Simulation summary

1. zinc-blende ZnS [F-43m], +1.5% biaxial strain in the (001) plane: DFT-PBE (remark: without LO-TO splitting) highest phonon wavenumber at q = 0 (without LO–TO splitting) 258 cm-1; vs experimental value: unstrained ZnS (F-43m): highest zone-centre phonon 277.5 cm⁻¹ (16 K, Raman scattering)